First-principles data

Calculations on TlYZrS6 [Imm2] with r²SCAN+rVV10 yield a V/N of 23.1 Å3/atom. With DFT (r2SCAN), we obtain for InAuTb [P-62m] a V/N of 22.9 Å3/atom. In experiments on it, the volume is 22.49 Å³/atom (diffraction). With DFT (PBEsol), we obtain for BePt2PdCa2 [C2/m] a V/N of 16.9 Å3/atom. Calculations on EuOCl [R-3m] with DFT (r2SCAN) yield a calculated lowest direct bandgap of 0.27 eV. With HSE06+D3, we obtain for TaIrTe4 [C2/m] a formation enthalpy of -0.47 eV/atom. With DFT (r2SCAN), we obtain for trinickel tetraselenide (Ni3Se4) [Fd-3m] a rigidity modulus of 36 GPa and an elastic modulus of 96 GPa. With r²SCAN+rVV10, we obtain for BiAg2Cs [I4_1/amd] a mass density of 5.87 g cm⁻³, a signed distance to the hull of all other phases (positive above) of 264 meV per atom and a cohesive energy per atom of 2.42 eV/atom. Calculations on Ni4LuP2 [P4_2/mnm] with DFT (PBE) yield a formation enthalpy of -0.83 eV/atom. Calculations on EuGeSi [P-3m1] with DFT (r2SCAN) yield a calculated bandgap of 0.00 eV. Calculations on InLu2KTe4 [C2/m] with HSEsol yield a net magnetic moment μ of 0.00 μ_B/atom. With DFT (r2SCAN), we obtain for Mn2ZnBa3O6 [C2] a mass density of 5.56 g cm⁻³, a signed distance to the hull of all other phases (positive above) of 57 meV per atom and a cohesive energy per atom of 4.95 eV/atom. With r²SCAN+U, we obtain for Cu3CrF12 [R-3c] a maximum atomic magnetic moment μ_max of 2.12 μ_B, a magnetisation μ0M of 0.00 T and a min(E_non-FM) − EFM of -172 meV per magnetic atom.